[PBE+D3(BJ)] Ga4SSe3 (P3m1, #156), neutral H at an interstitial site, 32-site supercell: theoretical E_LUMO − E_HOMO = 0.000 eV
[SevenNet-0 (machine-learned potential)] monoclinic AlGaO3 (C2/m, #12), (100)-oriented surface, 17.5 Å thin film: E_surf = 0.6 J/m^2
[DFT (PBE)] Hf3S3SeTe2, freestanding sheet: theoretical energy gap = 0.3 eV
[DFT (PBE)] Al3LuO6 (Cm, #8): formation energy per atom = -3.1 eV per atom
[DFT-LDA] AsCaMn2P (P3m1, #156), (11-20)-oriented surface, 3.7 Å thin film: E_surf = 1.4 J/m^2
[HSE06@PBE] ZrNBr (Pmmn), sheet, 3 layers: theoretical energy gap = 3.1 eV
[DFT (PBE)] AlAsB2Sb2 (P3m1, #156), (11-20)-oriented surface, 3.8 Å thin film: theoretical minimum direct energy gap = 1.217 eV
[PBEsol+D3] α-quartz SiO2 (P3221), (0001) surface, 12.7 Å film: theoretical minimum direct energy gap = 3.910 eV; vs observed: bulk SiO2 (P42/mnm): optical gap 8.75 eV (single crystal, 290 K, optical absorption threshold)
[MACE-MPA-0 (machine-learned potential)] Ge4STe3 (Pm, #6), neutral vacant Ge site (site 3 of 4), 32 atoms per supercell, pure elements as reference: formation energy E_f = 0.1 eV
[r2SCAN meta-GGA] BiSbTe3 (C2/m, #12): D(E) averaged from about 0.4 eV below to about 0.4 eV above EF = 0.186 states/eV per atom
[DFT (PBEsol)] HfMoN2 (P-6m2, #187), Hf-site Zr, 11.1% Zr doping: lattice constant a = 2.976 Å, unit-cell edge length c = 5.503 Å, ⟨d⟩ from the doped site to its 6 NNs = 2.275 Å, per-atom volume change ΔV/V0 = 0.177 %
[DFT-LDA] BrCrS (Pmmn, #59), neutral vacant Cr site, 36-site supercell: total magnetic moment per cell = 30 μB, largest local magnetic moment (spin contribution) = 3.010 μB